How well do first-principles methods describe C8H18Br4Si2 (P-1)?

Volume: lab: 12.40 Å³/atom (293 K, diffraction) | calculated: r²SCAN+rVV10 12.08 Å³/atom